## Nb4RuPt3 (I4/mmm)
r2SCAN results
volume per atom: 16.0 Å³ per atom

## Hf5Ge2N4 (P-6m2)
r2SCAN results
volume per atom: 13.7 Å³ per atom

## Nb2O5 (P4_2/m)
r2SCAN results
volume per atom: 13.6 Å³ per atom
experiment: Nb2O5 (C2/c): volume = 11.91 Å³/atom (diffraction)

## AgHg2Nb3O10 (P3m1)
HSEsol results
volume per atom: 13.1 Å³ per atom